When W2Fe2O9 (Cmc21, no. 36) is calculated with r²SCAN+U, the largest local moment is 3.68 Bohr magnetons, the Js is 0.00 T and the ferromagnetic stabilization energy relative to the lowest competing magnetic order is -173.4 meV per magnetic atom.
We ran r2SCAN on MnFe5B3 (P4/mbm) and found that its largest local moment is 2.83 Bohr magnetons, its Js is 2.01 T, its magnitude of the spin polarization at the Fermi level is 38 % and its ferromagnetic stabilization energy relative to the lowest competing magnetic order is 15 meV per magnetic atom.
When Al3Ru4Fe (P4/mmm, no. 123) is calculated with r2SCAN, the largest local moment is 3.07 Bohr magnetons, the Js is 0.00 T, the magnitude of the spin polarization at the Fermi level is 0.00 % and the ferromagnetic stabilization energy relative to the lowest competing magnetic order is -66 meV per magnetic atom.
When IrLi4O4 (C2/m, no. 12) is calculated with r2SCAN, the largest local moment is 1.21 Bohr magnetons, the Js is 0.00 T and the ferromagnetic stabilization energy relative to the lowest competing magnetic order is -20 meV per magnetic atom.
When NiMn2Te4 (P21/c) is calculated with r²SCAN+rVV10, the largest local moment is 4.17 Bohr magnetons, the Js is 0.00 T and the ferromagnetic stabilization energy relative to the lowest competing magnetic order is -360 meV per magnetic atom.
We ran HSE06 on MoFeY2O6 (P21/c, no. 14) and found that its largest local moment is 3.39 Bohr magnetons, its Js is 0.20 T and its ferromagnetic stabilization energy relative to the lowest competing magnetic order is -45 meV per magnetic atom.
When orthorhombic gallium ferrite is calculated with r2SCAN, the largest local moment is 3.73 Bohr magnetons, the Js is 0.00 T and the ferromagnetic stabilization energy relative to the lowest competing magnetic order is -246 meV per magnetic atom. Experimentally, FeGaO3 (Pna21) has an ordered moment of 3.9 μB (Pc2_1n, for Fe, Fe1 site) and a saturation moment per atom of 0.09 μB (orthorhombic Pc2_1n, ceramic, 5 K, vibrating sample magnetometry).
We ran r²SCAN+rVV10 on SnVO3F (C2/m) and found that its largest local moment is 1.50 Bohr magnetons, its Js is 0.00 T and its ferromagnetic stabilization energy relative to the lowest competing magnetic order is -11 meV per magnetic atom.
We ran HSE06 on VSc3O6 (R-3, no. 148) and found that its largest local moment is 1.55 Bohr magnetons, its Js is 0.20 T and its ferromagnetic stabilization energy relative to the lowest competing magnetic order is 3 meV per magnetic atom.
We ran r²SCAN+rVV10 on CrMnZnTe3 (R3m, no. 160) and found that its largest local moment is 4.36 Bohr magnetons, its Js is 0.08 T, its magnitude of the spin polarization at the Fermi level is 86 % and its ferromagnetic stabilization energy relative to the lowest competing magnetic order is -38 meV per magnetic atom.
We ran r2SCAN on Co3C2 (C2/m) (remark: the magnetic order is undecided) and found that its largest local moment is 2.00 Bohr magnetons, its Js is 1.26 T, its magnitude of the spin polarization at the Fermi level is 61 % and its ferromagnetic stabilization energy relative to the lowest competing magnetic order is 0.0 meV per magnetic atom.
We ran r²SCAN+rVV10 on Fe2SeS2 (Pmmn, no. 59) and found that its largest local moment is 3.19 Bohr magnetons, its Js is 0.00 T and its ferromagnetic stabilization energy relative to the lowest competing magnetic order is -474 meV per magnetic atom.
We ran r²SCAN+rVV10 on BiAlMnSc2 (P2/m, no. 10) (remark: the magnetic order is undecided) and found that its largest local moment is 3.73 Bohr magnetons, its Js is 0.35 T, its magnitude of the spin polarization at the Fermi level is 22 % and its ferromagnetic stabilization energy relative to the lowest competing magnetic order is 1 meV per magnetic atom.
We ran r2SCAN on BeAg2F6 (P2/c, no. 13) and found that its largest local moment is 0.57 Bohr magnetons, its Js is 0.00 T and its ferromagnetic stabilization energy relative to the lowest competing magnetic order is -17 meV per magnetic atom.
We ran r2SCAN on Bi4CoLa2 (P-4m2, no. 115) and found that its largest local moment is 1.84 Bohr magnetons, its Js is 0.00 T, its magnitude of the spin polarization at the Fermi level is 0.00 % and its ferromagnetic stabilization energy relative to the lowest competing magnetic order is -26 meV per magnetic atom.
When ThMn3Ni2 (P6/mmm) is calculated with r2SCAN, the largest local moment is 3.60 Bohr magnetons, the Js is 0.00 T, the magnitude of the spin polarization at the Fermi level is 0.00 % and the ferromagnetic stabilization energy relative to the lowest competing magnetic order is -86 meV per magnetic atom.